Computed values

α-LiNbWO₆ by HSE06 → average volume per atom 11.3 Å^3/atom; vs experiment: volume 11.29 Å³/atom (diffraction)
orthorhombic Y₂Pt₁₀Al₃Ga [Amm2] by r2SCAN → average volume per atom 15.8 Å^3/atom